Calculated properties

Crystal, Symmetry, Case, Functional, Remark, Result, experimental value
Pt2Cu2Al, No. 139, lattice parameters set to Co2Cu2Al values, GGA-PBEsol, without LO-TO splitting, highest optical phonon frequency at Γ 443 1/cm, -
YNbO4, Cmcm, -, GGA-PBEsol, -, cell volume per atom 16 A^3/atom, YNbO4 (C2/c): volume 12.36 Å³/atom (diffraction)
Pt2Cu3, R-3m, -2.4% biaxial strain in the (0001) plane, r²SCAN, -, cell volume per atom 13 A^3/atom, -
Nb3Rh, Pm-3n, -, HSE03+SOC, -, cell volume per atom 17 A^3/atom, volume 16.73 Å³/atom (diffraction)